{"compound": "Mg8HgCd15Se16S8", "space_group": "P1, No. 1", "method": "HSEsol", "computed band gap with spin-orbit coupling [eV]": 2.18, "density [g/cm³]": 4.79, "energy above competing phases [meV/atom]": 45}
{"compound": "Cu2Al2Te3Se", "space_group": "C2, No. 5", "method": "HSE06", "computed least direct gap [eV]": 2.05}
{"compound": "SrPd6Al4", "space_group": "P-6m2", "method": "r2SCAN, from the Fermi surface", "mean plasma frequency [eV]": 3.86}
{"compound": "ZrNb2Te6", "space_group": "C2/m, No. 12", "system": "no spin", "method": "r2SCAN+D4", "volume [Å³/atom]": 28.5}
{"compound": "Ca3GeBr2", "space_group": "Immm, No. 71", "method": "HSE06", "net magnetic moment [μB/atom]": 0.00}
{"compound": "YFe2SiC", "space_group": "Cmcm", "system": "(001) surface", "method": "r2SCAN+rVV10", "surface energy [J/m2]": 2.67}
{"compound": "PdAg", "space_group": "P4/nmm, No. 129", "method": "r2SCAN", "bulk modulus [GPa]": 139}
{"compound": "Ba8Zn7Mo(CO3)8F16", "space_group": "Pm, No. 6", "method": "r2SCAN", "formation energy [eV/atom]": -2.52}
{"compound": "TiNbMo", "space_group": "Fmm2, No. 42", "system": "(113) surface plane", "method": "r2SCAN+rVV10", "surface energy [J/m2]": 2.60}
{"compound": "perovskite YTiO3", "method": "r2SCAN", "net magnetic moment [μB/atom]": 0.20, "expt.": "net moment 0.168 μB/atom (in a field of 7 T along the easy axis, at 5 K, by SQUID magnetometry, on a single crystal)"}
{"compound": "HfN", "space_group": "P63/mmc", "system": "no spin", "method": "r2SCAN", "density [g/cm³]": 13.77, "cohesive energy [eV/atom]": 7.56, "states at Fermi level [per eV per atom]": 0.10, "expt.": "HfN (Fm-3m): density 14 g/cm³ (theoretical density); HfN (NaCl type, Fm-3m): cohesive energy 7.99 eV per atom"}
{"compound": "Mg3Rh2Al", "space_group": "Fd-3m, No. 227", "method": "r2SCAN", "density [g/cm³]": 5.08, "energy above competing phases [meV/atom]": 16, "cohesive energy [eV/atom]": 3.89, "states at Fermi level [per eV per atom]": 0.29}